{"compound": "orthorhombic Ni5Rh7", "space_group": "#25", "method": "r2SCAN", "density of states within about 0.4 eV of the Fermi level [states/eV per atom]": 1.206, "spin polarisation near the Fermi level [%]": -21.61, "largest spin moment on one atom [μB]": 0.965}
{"compound": "orthorhombic Ag3Pt5", "space_group": "#38", "system": "biaxially strained by +1% in the (001) plane", "method": "r2SCAN", "volume [Å³/atom]": 16}
{"compound": "hexagonal GaCr3C2", "space_group": "#194", "method": "PBEsol+DMFT", "largest lasting moment of a d shell in the paramagnet [μB]": 0.533, "largest instantaneous moment of a d shell [μB]": 1.981, "mass enhancement of the quasiparticles": 1.464}
{"compound": "Ta2WAl", "space_group": "P4/mmm", "method": "r2SCAN", "volume [Å³/atom]": 17}
{"compound": "Mo2S3Te", "system": "2D form", "method": "PBEsol", "remark": "doubtful", "hole mass (harmonic mean over directions) [m_e]": 7.552}
{"compound": "monoclinic V5MgO12", "space_group": "#5", "system": "under uniaxial strain of +2% in the [100] direction", "method": "r2SCAN", "magnetic moment [μB/atom]": 0.2}
{"compound": "SiTe", "space_group": "Cmc21", "system": "+0.75% uniaxial strain along [001]", "method": "rev-vdW-DF2", "electron effective mass [m_e]": 0.21}
{"compound": "GeSi4C", "space_group": "P3m1", "method": "HSE06", "calculated band gap [eV]": 0.0}
{"compound": "cubic Sc6Mg2O", "space_group": "#225", "system": "at 1.5 GPa", "method": "LDA", "volume [Å³/atom]": 19}
{"compound": "monoclinic C14H8Te2", "space_group": "#14", "method": "r²SCAN+D3(BJ)", "remark": "doubtful: two programs disagree under rVV10", "hole mass (harmonic mean over directions) [m_e]": 2.057}
{"compound": "monoclinic Zn2Si2As3Sb", "space_group": "#5", "method": "PBEsol", "formation energy [eV/atom]": -0.1}
{"compound": "trigonal Cd3SnSTe3", "space_group": "#156", "system": "biaxially strained by +1.6% in the (11-20) plane", "method": "HSE06", "calculated smallest direct gap [eV]": 1.706, "energy relative to the unstrained cell [meV/atom]": 2.163, "mean in-plane stress, positive in tension [GPa]": 0.730}
{"compound": "tetragonal Ga4Ti2Er", "space_group": "#139", "method": "OFR2", "calculated band gap [eV]": 0.0}
{"compound": "tetragonal InNi2Ti", "space_group": "#123", "experiment": "InNi2Ti (Fm-3m): formation enthalpy -114 kJ/mol (by high-temperature direct reaction calorimetry)", "method": "PET-OMat-S (machine-learned potential)", "formation energy [eV/atom]": -0.3}
{"compound": "monoclinic Ba2SbTaO6", "space_group": "#12", "method": "MS2", "calculated band gap [eV]": 1.7}
{"compound": "rhombohedral Ag3Na3Sb2", "space_group": "#166", "method": "rev-vdW-DF2", "remark": "doubtful: it includes the strain energy of another functional's geometry", "formation energy [eV/atom]": -0.2}